Task: estimate the r²SCAN result for ZnMn2SnO6 in R3 (spins ferromagnetic).
Answer: lattice parameter a 5.158 Å, lattice parameter c 14.02 Å, crystal density 6.015 g/cm³ and nearest-neighbor distance averaged over all atoms 1.973 Å

Task: estimate the GGA-PBEsol result for Cd4S3Te in Pm.
Answer: lattice parameter a 6.909 Å, length of lattice vector b 4.235 Å, lattice parameter c 7.337 Å, crystal density 5.209 g/cm³, nearest-neighbor distance averaged over all atoms 2.552 Å and angle β between the conventional lattice vectors a and c 90.13 °

Task: estimate the r²SCAN result for Ta3Co5 in Cmmm (external pressure of 16 GPa).
Answer: lattice parameter a 6.769 Å, length of lattice vector b 7.631 Å, lattice parameter c 3.778 Å, crystal density 14.25 g/cm³, nearest-neighbor distance averaged over all atoms 2.474 Å and distance from tantalum to the closest atom in its first coordination shell 2.434 Å

Q: What does r²SCAN give for Ca2RhPt3 in R-3m?
A: The lattice parameter a is 5.387 Å, the lattice parameter c is 13.13 Å, the crystal density is 11.60 g/cm³ and the nearest-neighbor distance averaged over all atoms is 2.836 Å.

Task: estimate the r²SCAN result for Sc3Sb2Te in C2/m (Immm configuration).
Answer: lattice parameter a 7.207 Å, length of lattice vector b 12.52 Å, lattice parameter c 4.166 Å, crystal density 5.477 g/cm³ and nearest-neighbor distance averaged over all atoms 2.915 Å

Task: estimate the HSE result for BaSc2Se4O12 in P-1.
Answer: lattice parameter a 5.364 Å, length of lattice vector b 7.230 Å, lattice parameter c 7.976 Å, crystal density 3.967 g/cm³ and nearest-neighbor distance averaged over all atoms 1.785 Å

Task: estimate the GGA-PBEsol result for zircon-type gadolinium orthovanadate.
Answer: lattice parameter a 7.190 Å, lattice parameter c 6.300 Å, crystal density 5.552 g/cm³, nearest-neighbor distance averaged over all atoms 1.814 Å, distance from oxygen to the closest atom in its first coordination shell 1.711 Å and distance from O to its farthest first-shell neighbor 1.711 Å
In experiments on it, a = 7.223, c = 6.374 Å (293 K, diffraction) and the density is 5.48 g/cm³ (zircon, single crystal).

Q: What does HSE06+D3 give for C6H10INO2 in P-1?
A: The lattice parameter a is 5.948 Å, the length of lattice vector b is 6.669 Å, the lattice parameter c is 11.72 Å, the crystal density is 2.086 g/cm³ and the nearest-neighbor distance averaged over all atoms is 1.181 Å.
When it is measured, a = 6.165, b = 6.762, c = 11.761 Å (single crystal, 293 K, single-crystal X-ray diffraction, on the paper's own axes).

Task: estimate the GGA-PBEsol result for CrCo4 in I4/m (remark: doubtful).
Answer: lattice parameter a 5.466 Å, lattice parameter c 3.434 Å, crystal density 9.314 g/cm³ and nearest-neighbor distance averaged over all atoms 2.434 Å

Q: What does r²SCAN give for Si4Ge3Sn in Pmm2 (under biaxial strain of +4.5% in the (010) plane)?
A: The lattice parameter a is 4.182 Å, the length of lattice vector b is 7.893 Å, the lattice parameter c is 5.909 Å, the crystal density is 3.822 g/cm³, the nearest-neighbor distance averaged over all atoms is 2.460 Å and the distance from tin to the closest atom in its first coordination shell is 2.607 Å.

Task: estimate the HSE result for HgTa2O6 in P42/mnm (under biaxial strain of +1.5% in the (001) plane).
Answer: lattice parameter a 4.968 Å, lattice parameter c 9.429 Å, crystal density 9.396 g/cm³, nearest-neighbor distance averaged over all atoms 2.026 Å, distance from tantalum to the closest atom in its first coordination shell 1.985 Å and distance from Ta to its farthest first-shell neighbor 2.009 Å

Q: What does r²SCAN give for In4Sn4Bi3Sb in P-43m (at 2 GPa)?
A: The lattice parameter a is 7.250 Å, the crystal density is 7.332 g/cm³, the nearest-neighbor distance averaged over all atoms is 3.115 Å, the distance from bismuth to the closest atom in its first coordination shell is 3.165 Å, the distance from Bi to its farthest first-shell neighbor is 3.165 Å and the volume change is -4.721 %.

Q: What does r²SCAN give for Ga4B2N4AsP in Cm?
A: The lattice parameter a is 5.717 Å, the length of lattice vector b is 9.347 Å, the lattice parameter c is 5.716 Å, the crystal density is 5.388 g/cm³, the nearest-neighbor distance averaged over all atoms is 1.797 Å and the angle β between the conventional lattice vectors a and c is 111.1 °.

Task: estimate the GGA-PBEsol result for plutonium diselenide in P4/nmm.
Answer: lattice parameter a 4.040 Å, lattice parameter c 8.065 Å, crystal density 10.14 g/cm³, nearest-neighbor distance averaged over all atoms 2.909 Å, distance from selenium to the closest atom in its first coordination shell 2.856 Å and distance from Se to its farthest first-shell neighbor 3.006 Å

Q: What does HSE give for Ca2UP2O10 in C2/m?
A: The lattice parameter a is 11.73 Å, the length of lattice vector b is 5.559 Å, the lattice parameter c is 6.351 Å, the crystal density is 4.554 g/cm³, the nearest-neighbor distance averaged over all atoms is 1.680 Å and the angle β between the conventional lattice vectors a and c is 108.0 °.

Task: estimate the r²SCAN result for NiAuAgIn2 in P3m1 (under uniaxial strain of -1% in the [11-20] direction).
Answer: lattice parameter a 4.476 Å, lattice parameter c 5.530 Å, crystal density 10.36 g/cm³, nearest-neighbor distance averaged over all atoms 2.683 Å, distance from nickel to the closest atom in its first coordination shell 2.611 Å and distance from Ni to its farthest first-shell neighbor 3.148 Å

Task: estimate the r²SCAN+D3(BJ) result for NbSn2S6 in C2/m.
Answer: lattice parameter a 13.27 Å, length of lattice vector b 3.552 Å, lattice parameter c 8.707 Å, crystal density 4.347 g/cm³, nearest-neighbor distance averaged over all atoms 2.507 Å and angle β between the conventional lattice vectors a and c 103.3 °

Q: What does r²SCAN give for Bi2InS4I in C2/m (-3% biaxial strain in the (001) plane)?
A: The lattice parameter a is 12.34 Å, the length of lattice vector b is 3.835 Å, the lattice parameter c is 10.04 Å, the crystal density is 6.102 g/cm³, the nearest-neighbor distance averaged over all atoms is 2.723 Å and the distance from iodine to the closest atom in its first coordination shell is 3.403 Å.

Q: What does GGA-PBEsol give for Tm2O2Se in P-3m1?
A: The lattice parameter a is 3.736 Å, the lattice parameter c is 6.784 Å, the crystal density is 9.089 g/cm³ and the nearest-neighbor distance averaged over all atoms is 2.366 Å.
In the lab, Tm2O2Se (P-3m1) shows a = 3.774 Å (single crystal, 100 K, single-crystal X-ray diffraction).

Q: What does r²SCAN+rVV10 give for HfWSe4 in P2/m (under biaxial strain of +1.5% in the (001) plane)?
A: The lattice parameter a is 6.220 Å, the length of lattice vector b is 3.582 Å, the lattice parameter c is 6.175 Å, the crystal density is 8.187 g/cm³, the nearest-neighbor distance averaged over all atoms is 2.588 Å and the distance from hafnium to the closest atom in its first coordination shell is 2.647 Å.

Q: What does r²SCAN give for TaNbN2 in Imm2?
A: The lattice parameter a is 2.946 Å, the length of lattice vector b is 5.766 Å, the lattice parameter c is 5.103 Å, the crystal density is 11.56 g/cm³, the nearest-neighbor distance averaged over all atoms is 2.227 Å and the distance from nitrogen to the closest atom in its first coordination shell is 2.227 Å.

Q: What does rev-vdW-DF2 give for ZnGa2GeO6 in P-3m1?
A: The lattice parameter a is 3.054 Å, the lattice parameter c is 14.03 Å, the crystal density is 5.472 g/cm³ and the nearest-neighbor distance averaged over all atoms is 1.903 Å.

Q: What does HSE give for Cs2Cu2Cd2Se3S in Cm?
A: The lattice parameter a is 14.66 Å, the length of lattice vector b is 6.766 Å, the lattice parameter c is 6.098 Å, the crystal density is 4.870 g/cm³, the nearest-neighbor distance averaged over all atoms is 2.588 Å and the angle β between the conventional lattice vectors a and c is 90.15 °.

Task: estimate the r²SCAN result for PtCuAl6 in P4/mmm (external pressure of 6 GPa).
Answer: lattice parameter a 3.892 Å, lattice parameter c 7.523 Å, crystal density 6.127 g/cm³, nearest-neighbor distance averaged over all atoms 2.642 Å, distance from aluminum to the closest atom in its first coordination shell 2.605 Å and distance from Al to its farthest first-shell neighbor 2.812 Å